First-principles data

gas-phase reaction GeH2(NMe3) → GeH2 + NMe3 by r²SCAN-D4//PBE0-D3(BJ) (remark: not checked against measurements) → enthalpy of bond dissociation at 298 K 127.1 kJ/mol
InGaZnO4 (P2/m), Li on Zn's site next to N on O's site, with its cations ordered, in its lowest form at each charge by DD-r²SCAN (remark: the supercell may bias an open shell's anisotropy; not checked against measurements) → slope of defect formation energy vs. (001) biaxial tensile strain, charge state -1, Fermi level at VBM -54 meV/%, dE^f/dε under [100] uniaxial tension, charge state -1, E_F = E_V -6 meV/%
copper (Cu) (Fm-3m), (111) cleavage with Zr replacing Cu atoms at the fracture plane, Zr coverage 4.52 atoms nm⁻² or 1 per 4 primitive 1×1 cells, no net cell charge, cleavage through a 2.06 Å interlayer gap by RPBE on rescaled r²SCAN geometries (remark: not checked against measurements) → relaxed cleavage energy (sum over both faces) 1.972 J m-2
CH3NH2* → CH3* + NH2* on Co/Si-terminated CoSi(100) by rev-vdW-DF2 (remark: this method missed its lab check; only an estimate, as no saddle converged) → forward barrier E_a,fwd, referenced to the adsorbed reactant 1.80 eV, TS energy vs. gas-phase reactant 0.36 eV
gaseous TaO2F, name: fluorodioxotantalum by ωB97M-V//ωB97X-D3(BJ) → energy change on structural relaxation of the cation after vertical ionization -0.31 eV, anion energy change on optimisation from the neutral molecule's geometry -0.12 eV
Si(100)-(2×1) passivated with one F per dimer atom (two per dimer), etch step (*Si)2(*SiF)SiF + HF(g) → (*Si)(*SiF)SiF2 + *SiH (HF breaking the Si-Si back bond), A = 1.18 nm² per surface cell by HSE06-D3(BJ)//r²SCAN+rVV10 (remark: r2SCAN+rVV10 missed its lab check on barriers) → activation energy from the adsorbed state 1.66 eV, energy of the TS referenced to the separated reactants 1.34 eV, reverse activation energy 1.90 eV
tetragonal ZrO2 in P42/nmc with La at 6.25% of the cation sites, compensating O vacancies at 1.56% and non-compensating O vacancies at 1.56% of the O sites, unstressed, disorder represented by a single Zr30La2O62 quasirandom cell by r²SCAN+rVV10 → density ρ 6.079 g/cm³, effective frequency of the polar lattice vibrations 206 cm^-1
Mg_Si at the (112)[1-10] STGB in C11b MoSi2, solute coverage of 1.22 nm⁻² by PBEsol + Landauer transport (remark: the same calculation in r2SCAN missed its lab check on pure metals' clean boundaries; the functionals differ widely on the added resistance; may not be converged; sensitive to the cell, as the crystal has few channels) → Δγ_GB (specific resistance change from the clean GB) 0.4 fΩ m², areal resistance 14.2 fΩ m², average reflection probability R 67.1 %, conductance per area from the Landauer formula 0.04741 ×10¹⁵ S/m²
clean (0001) facet of Co, reaction HfI4 → HfI3* + I*, slab cell with a surface area of 0.84 nm² by RPBE//r²SCAN+rVV10 (remark: not checked against measurements) → ΔE_rxn (separated reactants → adsorbed products, surface annealed) -1.39 eV
polar Pca2₁ phase of HfO2 with 3.12 cat.% Ta and N on 1.56% of anion sites, unstressed, disorder represented by a single Hf31TaO63N quasirandom cell by r²SCAN+rVV10 (remark: not checked against measurements) → ⟨ε_∞⟩ 4.82
hcp zinc, r2SCAN lattice parameters and atomic positions by HSE06 + Boltzmann transport with a constant mean free path (remark: the same calculation in r2SCAN missed its lab check; a component's sign depends on the scattering that is assumed) → low-field Hall coefficient R_0 for H ∥ a at T = 295 K 0.580 ×10⁻¹⁰ m³/C, low-field ordinary R_H (295 K, H ∥ c) 3.55 ×10⁻¹⁰ m³/C, orientation-averaged normal Hall coefficient at 295 K (low field, negative for n-type conduction) 1.57 ×10⁻¹⁰ m³/C
gaseous PbS2, name: lead disulfide by ωB97M-V//ωB97X-D3(BJ) → S(3p) character of the attached electron's orbital at the anion's equilibrium geometry 72 %, Pb(6p) character of the attached electron's orbital at the anion's equilibrium geometry 12 %, Pb(6s) character of the attached electron's orbital at the anion's equilibrium geometry 11 %, RMS radius of the excess-electron orbital in the relaxed anion 2.3 Å
amorphous ternary oxide containing indium and gallium in a mole ratio of 2 to 1, In atom (bonded to 6 O; 2.84 Å from the defect) at interstitial H (charge -1; as H on metal; nearest metals In at 1.9 Å, In at 1.9 Å, In at 2.8 Å, In at 3.0 Å and In at 3.3 Å) by HSE06 on r²SCAN geometries (remark: such values missed their lab check, which had only other elements; a learned potential made the glass; usually not the lowest form at this charge; includes a lasting rearrangement of the glass) → ¹¹⁵In NMR quadrupolar coupling parameter C_Q -289 MHz
the gas-phase reaction SiCl(CH3)3 + Si(CH3)(OSiH3)3 → Si(CH3)4 + SiCl(OSiH3)3, second reactant: a molecular model of a methyl; surface modeled: a low-k organosilicate by ωB97X-D3(BJ) → length of the first reactant's silicon–chlorine bond undergoing reaction 2.08 Å, Mayer bond order (MBO) of the reactive Si–Cl bond in the first reactant 1.09, Hirshfeld charge of Si in the first reactant 0.39 e, Si–C bond length (reacting bond, second reactant) 1.84 Å, Si-C Mayer BO (reacting bond, reactant 2) 1.22, reaction-site Si charge in the second reactant from Hirshfeld population analysis 0.57 e
L21 AlNbRu2 by RPBE → a 6.216 Å; vs experiment: a = 6.15 Å (295 K, powder X-ray diffraction)
bixbyite indium oxide, (Mg_{In} + V_{In}) complex, charge 0, spin 1, on the In site with 6 O at a mean 2.18 Å and the In site with 6 O at a mean 2.19 Å, about C1 symmetry, nucleus: In with 5 O at 2.08 to 2.18 Å, 3.62 Å from the atom with the most spin by DD-PBE0 on HSE06 geometries → quadrupolar coupling constant C_Q of ¹¹⁵In 347 MHz, Voronoi spin population of the atom 0.002 electrons
SiH3N(CH3)2* → SiH2N(CH3)2* + H* on the Si-terminated Mo3Si(110) surface by rev-vdW-DF2 (remark: not checked against measurements) → ΔE_r (each adsorbed species calculated separately) 0.24 eV
electron-attachment-induced fragmentation of vapor-phase GeFI2 into GeFI⁻ and neutral I by PBE0-D3(BJ)//ωB97X-D3(BJ) (remark: not checked against measurements) → thermodynamic threshold energy at 0 K -0.45 eV
4H-silicon carbide, Co_{i} center, 4H polytype, charge 0, spin 1/2, about Cs symmetry, nucleus: C with 4 Si at 1.88 to 1.89 Å, 4.76 Å from the atom with the most spin, mean of 2 alike by PBEsol on HSE06 geometries (remark: this charge is never the stable one) → carbon-13 contact hyperfine coupling 5.08 MHz, dipolar part of the ¹³C hyperfine interaction, (A∥ − A_iso)/2 1.76 MHz, Voronoi spin population of the atom 0.016 electrons
amorphous In-Ga oxide (In:Ga = 3:1), H atom (neighbours In at 1.73 Å (which has 5 O), In at 2.09 Å (5 O); nearest O at 2.39 and 2.69 Å) at an O vacancy holding one H (charge +1; as H on metal; the missing O was bonded to 4 In; nearest metals In at 2.1 Å, In at 2.2 Å, In at 2.3 Å, In at 3.0 Å and Ga at 3.3 Å) by LAK on r²SCAN geometries (remark: such values missed their lab check, which had only other elements; a learned potential made the glass) → nuclear quadrupole coupling constant C_Q of ²H 0.061 MHz, EFG asymmetry parameter η 0.49
a shorted capacitor of wurtzite Al0.67Sc0.33N (0001) between Al(111) electrodes, 8 cation planes thick, ordered alloy with zigzag chains of the rarer cation, fcc Al strained to fit the film, abrupt single-domain model, with 1/3 N removed for each outermost cation at its top interface, polarized toward the top interface by r²SCAN+rVV10 (remark: not checked against measurements; an electrode reconstructed) → out-of-plane polarisation at the film centre normalised to the bulk value 98 %
ZrN (Fm-3m), free-standing 0.43 nm diameter [110] nanowire, 4 atoms per repeat, as Zr2N2 by RPBE on rescaled r²SCAN geometries (remark: not checked against measurements) → energy ΔE above the bulk crystalline phase (T = 0 K) 1.418 eV atom⁻¹, excess energy per unit nominal surface area at 0 K 2.02 J m-2
GaP (F-43m), intrinsic stacking fault on (111), with 10×10²⁰ free holes per cm³ by DFT (r2SCAN) → excess volume per unit fault area, ΔV/A 0.036 Å
the gas-phase dissociative ionization e⁻ + Ge(NMe2) → Ge⁺ + NMe2 + 2 e⁻ by PBE0-D3(BJ)//ωB97X-D3(BJ) (remark: not checked against measurements) → thermodynamic threshold energy at 0 K 10.96 eV